Benchmark for Na3BP2 (P21/c)

### Volume
| source | value | notes |
|---|---|---|
| r²SCAN+rVV10 | 22.47 Å³/atom | calculated |
| r2SCAN | 22.81 Å³/atom | calculated |
| HSE06+D3 | 21.54 Å³/atom | calculated |
| expt. | 23.12 Å³/atom | diffraction |

### Density
| source | value | notes |
|---|---|---|
| HSE06+D3 | 1.82 g/cm³ | calculated |
| r²SCAN+rVV10 | 1.75 g/cm³ | calculated |
| r2SCAN | 1.72 g/cm³ | calculated |
| expt. | 1.696 g/cm³ | monoclinic, single crystal, X-ray density |